Calculated properties

compound  symmetry  observed  functional  remark  atomic volume [A^3/atom]
PbZrBr6  P312  -  SevenNet-0+D3(BJ) (machine-learned potential)  -  34
InAuPdSn  P3m1  -  DFT (PBEsol)  -  21
Si2GeSn  Cm  -  DFT (r2SCAN)  -  24
Sc3AlInN5  Cm  -  DFT (PBE)  -  11
Ga3AlAs3Sb  Cm  -  DFT (PBE)  -  25
HfMoCN  P3m1  -  DFT (PBEsol)  -  11
Mn3Pd3SiGe2  P-62m  -  DFT (LDA)  -  14
rock-salt CsH  -  volume 32.40 Å³/atom (diffraction)  DFT (PBEsol)  -  30
In4NP2As  R3m  -  PET-OMat-S+D3(BJ) (machine-learned potential)  -  24
altaite (PbTe)  -  volume 33.60 Å³/atom (diffraction)  DFT (PBEsol)  -  33
Cu2Sb-type MnAlGe  P4/nmm  volume 15.15 Å³/atom (diffraction)  DFT (PBEsol)  -  14
KInTe2  I4/mcm  volume 33.53 Å³/atom (diffraction)  PET-OMat-S (machine-learned potential)  -  36
D019 Fe3Ga  -  Fe3Ga (Pm-3m): volume 12.45 Å³/atom (diffraction)  DFT (PBEsol)  -  12
TaNiAl2  I-4m2  -  EAM (force field)  doubtful: it relaxed to a cell whose proportions differ from the given one's by over 8%  15
AgSbS2  C2/c  AgSbS2 (Cc): volume 23.17 Å³/atom (diffraction)  DFT (PBEsol)  -  21
NiAl  R-3m  NiAl (Pm-3m): volume 11.96 Å³/atom (diffraction)  EAM (force field)  -  11
rhombohedral Sb2Se3  -  Sb2Se3 (Pnma): volume 26.92 Å³/atom (diffraction)  r2SCAN+D3(BJ)  -  27
fcc La  Fm-3m  volume 37.13 Å³/atom (diffraction)  PET-OMat-S (machine-learned potential)  -  37
FePd  R-3m  -  DFT (PBEsol)  -  13
Pb4SnSe5  I4/mmm  -  DFT (LDA)  -  27
SrZrO3  Pnma  volume 13.79 Å³/atom (diffraction)  DFT (PBEsol)  -  14
Si4Ge3C  P-43m  -  DFT (PBE)  -  19
Si3C5  P-43m  -  DFT (PBEsol)  -  9
Sr2TiNbO6  P4/mmm  -  DFT (PBEsol)  -  12